DFT results

compound	symmetry	system	theory	result	experiment
InAuMg	#216	pH: 7	a Pourbaix diagram (r²SCAN, with tabulated energies of ions and oxides)	driving force to decompose in water at pH 7 and 1.23 V 3.23 eV per atom; share of its atoms other than O and H that dissolve or leave as gas at pH 7 and 1.23 V 33 %; volume of the solids with oxygen that it turns into at pH 7 and 1.23 V, over its own 0.9	-
Na3SbF2	#164	-	r²SCAN	density 3.78 g/cm³; energy above competing phases 76 meV/atom; cohesive energy 3.30 eV/atom; states at Fermi level 0.07 per eV per atom	-
Ti2COF	#156	-	r²SCAN+rVV10	computed band gap 0.00 eV	-
Na2KPO4	#121	-	r²SCAN+rVV10	volume 13.6 Å³/atom	-
CoLaC2	#38	-	r²SCAN+rVV10	density 6.83 g/cm³; energy above competing phases 22 meV/atom; cohesive energy 6.46 eV/atom; states at Fermi level 0.30 per eV per atom	-
SnB2O3F2	P31m	-	an optimally tuned hybrid (PBE-based)	tuned share of exact exchange at short range 48.8 %; spread of the Wannier function that it's tuned on 1.71 Å²	-
ZnICl	#137	-	rev-vdW-DF2	magnetic moment 0.00 μB/atom	-
rock-salt ZnO	Fm-3m	-	HSE06	formation energy -1.41 eV/atom	ZnO (wurtzite, P63mc): formation enthalpy -83.17 kcal/mol
paraelectric SbSI	-	-	r²SCAN	computed Kane energy of the transition across the least direct gap 0.30 eV	-
KAlSiO4	I-4	-	r²SCAN	density 2.47 g/cm³; energy above competing phases 29 meV/atom; cohesive energy 5.92 eV/atom	KAlSiO4 (phase not stated): density 2.5 g/cm³
Li3PS4	I-42m	-	r²SCAN	magnetic moment 0.00 μB/atom	-
InCuSe2	#156	nonmagnetic calculation	r²SCAN	formation energy -0.45 eV/atom	InCuSe2 (I-42d): formation enthalpy -200 kJ/mol